Computed values

compound, space group, theory, remark, result, observed
LaNiAs, "P6₃/mmc, no. 194", PBE, -, E_f -1.08 eV atom⁻¹, -
Rb₈Mn₄F₁₉, "P4mm, no. 99", r2SCAN+U, -, volume per atom 18.9 A^3/atom, -
Zr3Ta5V16, P3m1, r2SCAN, -, magnetization M 0.00 μ_B/atom, -
Na2MoF6, C2/m, r2SCAN+U, -, volume per atom 19.1 A^3/atom, -
CaAl₂Se₄, "P4/nbm, no. 125", r2SCAN, -, volume per atom 25.3 A^3/atom, -
NaInO2, R-3m, r2SCANh, -, magnetization M 0.00 μ_B/atom, -
Yb4Ir7Sb6, Im-3m, PBE, -, maximum atomic magnetic moment μ_max 0.17 μB; saturation magnetic polarisation J_s 0.02 T; magnitude of the spin polarisation P at the Fermi energy 52 %; energy by which FM order is favored over the best competing order 1 meV per magnetic atom, -
AgBaSmSe3, Cmcm, PBE, 4f levels left out, calculated E_g (direct) 1.56 eV, -
Rb5NaSe3, Amm2, HSE06, -, calculated E_g (direct) 2.63 eV, -
NaCuSe, "P6₃/mmc, no. 194", HSE06, -, volume per atom 20.3 A^3/atom, NaCuSe (P4/nmm): volume 19.11 Å³/atom (diffraction)
KBiTe2, R-3m, r2SCAN+rVV10, -, E_f -0.73 eV atom⁻¹, -
NbSeI, "F-43m, no. 216", optB86b-vdW, -, volume per atom 26.2 A^3/atom, volume 26.11 Å³/atom (diffraction)
Ba₂SeI₂, "Pnma, no. 62", r2SCAN, -, magnetization M 0.00 μ_B/atom, -
FeSiO4, I-4, r2SCAN+U, -, mass per unit volume 2.84 g/cc, -
Ba₃SrI₄F₄, "P4mm, no. 99", r2SCAN, -, E_f -3.17 eV atom⁻¹, -
Na7Fe3O10, C2/m, r2SCAN+U, -, E_f -1.58 eV atom⁻¹, -
Lu₂FeAlO₆, "P2₁/c, no. 14", r2SCAN, -, E_f -3.17 eV atom⁻¹, -
TaFe₂Ir, "F-43m, no. 216", r2SCAN, -, mass per unit volume 14.24 g/cc; E_coh per atom 6.36 eV atom⁻¹; density of states at the Fermi level 0.513 per eV per atom, -
LaFe₃N₄, "I-42m, no. 121", r2SCAN, -, volume per atom 12.4 A^3/atom, -
SrLu2GeO6, P21, r2SCAN, -, magnetization M 0.00 μ_B/atom, -
SrMgMnSb2, C2, r2SCAN, -, spin polarisation of the current along its most favourable direction 0.0 %; maximum altermagnetic splitting ΔE_max 0.00 eV; avg. altermagnetic splitting ΔE_avg 0.000 eV; energy by which the lowest altermagnetic ordering is favored over its best non-AM competitor -14.4 meV per magnetic atom, -
MnCrO4, Cmmm, PBE, -, E_f -1.78 eV atom⁻¹, -
Zn2Be5Se2I10, P1, r2SCAN, -, E_f -0.69 eV atom⁻¹, -
Be₂AlCN, "Pnma, no. 62", r2SCAN, -, magnetization M 0.00 μ_B/atom, -
CsPd₅As₃, "Cmcm, no. 63", r2SCAN, -, magnetization M 0.00 μ_B/atom, -
Ba₂Zn, "I4/mmm, no. 139", r2SCAN, -, mass per unit volume 4.30 g/cc; E_coh per atom 2.00 eV atom⁻¹; density of states at the Fermi level 1.08 per eV per atom, -
SrPt, Fm-3m, HSE06, -, calculated energy gap 0.41 eV, -
CsFeCrO4, I-4, PBE, -, volume per atom 20.2 A^3/atom, -
NaInS₂, "R-3m, no. 166", r2SCAN, -, shear modulus 33 GPa; modulus of elasticity in tension 82 GPa, -
Rb2Zr(BO3)2, R-3m, r2SCAN, -, bulk modulus B 71 GPa, -
brownmillerite Ca₂MnAlO₅, -, r2SCAN, -, magnetization M 0.44 μ_B/atom, -
Na₅YO₄, "P2₁2₁2, no. 18", HSE06, -, calculated energy gap 3.86 eV, -